First-principles data

1. pseudobrookite-type MgO5Ti2, at 9 GPa: rigid-ion Morse (force field) mean atomic volume 11.1 A^3/atom; vs measured: MgO5Ti2 (Cmcm) at ambient pressure: volume = 11.37 Å³/atom (diffraction)
2. trigonal ordered Mg0.25Hg0.25Zn0.5S (No. 156): PBE (remark: without LO-TO splitting) highest-frequency Γ mode without LO–TO splitting 368 cm-1
3. trigonal ordered InSe0.75S0.25 (No. 156), -2% biaxial strain parallel to (0001): PBE0@PBE calculated energy band gap 2.14 eV
4. In2O3 (P3121), +1% biaxial strain in the (11-20) plane, other dimensions held: RPBE (remark: doubtful) directional harmonic mean hole mass ⟨1/mh*⟩⁻¹ 2.027 m0
5. TiCrC2 (R-3m), +1.5% biaxial strain in the (11-20) plane: AM05 near-Fermi-level density of states (DOS, window half-width ≈ 0.2 eV) 0.465 states/eV per atom, avg. Fermi velocity vF 2.906 10⁵ m/s
6. monoclinic As2Se3 (No. 12): r²SCAN+D3(BJ) mean atomic volume 24.0 A^3/atom; vs measured: volume = 23.13 Å³/atom (diffraction)
7. trigonal CaCdTe3Zn (No. 156): SevenNet-0+D3(BJ) (machine-learned potential) formation energy -0.66 eV per atom
8. rhombohedral Sb2Te3 (No. 166), +3% biaxial strain parallel to (0001): PBE+D3(BJ) lowest ω_opt(Γ) (< 0 if imaginary) 51.90 cm-1